| formula | symmetry | system | method | remark | result | measured |
|---|---|---|---|---|---|---|
| WS2 | P63/mmc | sheet, 4 layers | PBE+SOC | - | ionization potential (IP) 5.09 eV | WS2 (R3m): ionisation energy 5.74 eV (film, 1 layer) |
| triclinic Zn3CdSe4O12 | P-1 | - | SevenNet-0 (machine-learned potential) | - | incompressibility 70 GPa | - |
| W2Mo5 | C2/m | (100) surface, 4.7 Å film | DFT (LDA) | - | electronic density of states near the Fermi level (within about 0.2 eV) 1.123 states/eV per atom | - |
| rhombohedral scandium sesquioxide | R-3c | (10-11) slab, slab thickness = 8.9 Å | WC | doubtful: it includes the strain energy of another functional's geometry | surface energy σ 1.89 J m⁻² | - |
| thortveitite-type Cd2As2O7 | C2/m | (110) surface, 11.1 Å film | DFT-PBE | - | ionization potential (IP) 7.27 eV | - |
| CuCl | - | (110) film, about 9 Å thick, with F for the outermost Cl | MS2 | - | E_vac − E_CBM 4.01 eV | - |
| orthorhombic Ca2AgSi | Amm2 | (010) slab, slab thickness = 7.8 Å | DFT-PBE | - | electronic density of states near the Fermi level (within about 0.2 eV) 0.594 states/eV per atom | - |
| MgZnO2 | R-3m | Cl substituting for O, 1 in 14 | DFT (LDA) | doubtful: it includes the strain energy of another functional's geometry | ΔE_sub 5.32 eV | - |
| tetragonal CsRb4Ca2As3 | I4/mmm | neutral arsenic vacancy defect (4-fold site), 30-atom supercell | DFT (LDA) | doubtful: a missing or small moment may come from starting with too little spin, or none | total spin moment m_s of the cell 0.000 μB; maximum site-projected spin moment 0.000 μB | - |
| theta-tantalum(III) nitride | P-6m2 | (11-20) slab, slab thickness = 8.8 Å | DFT-r2SCAN | doubtful: it includes the strain energy of another functional's geometry | surface energy σ 3.47 J m⁻² | - |
| orthorhombic palladium diselenide | Pbca | neutral selenium interstitial, 24-atom supercell | rev-vdW-DF2 | - | electronic density of states near the Fermi level (within about 0.4 eV) 0.523 states/eV per atom | - |
| RuCo2 | - | (100) film, about 9 Å thick ({10-12} on the underlying hexagonal axes) | DFT (LDA) | - | electronic density of states near the Fermi level (within about 0.2 eV) 1.356 states/eV per atom; spin polarization near the Fermi level -9.03 %; maximum site-projected spin moment 1.685 μB | - |
| trigonal WZrS3Se | P3m1 | neutral zirconium-on-tungsten antisite defect, 24-atom supercell | r2SCAN+D3(BJ) | doubtful: the average over energy may be far from the value at the Fermi level itself, and can even change the other way | electronic density of states near the Fermi level (within about 0.4 eV) 0.382 states/eV per atom | - |
| orthorhombic IrPtSi2 | Pmc21 | - | DFT-PBEsol | without LO-TO splitting | highest-frequency Γ mode without LO–TO splitting 446 cm-1 | - |
| tetragonal NbNO | I41md | (110) slab, slab thickness = 7.0 Å | HSE06@PBE | - | calculated smallest valence-to-conduction band gap at the same k-point 3.337 eV | NbNO (P21/c): band gap 2.1 eV (film) |
| wurtzite AlN | P63mc | C substituting for N, under +0.75% of biaxial strain in the (0001) plane, 1 in 18 | MACE-MPA-0 (machine-learned potential) | - | ΔE_sub 3.54 eV | - |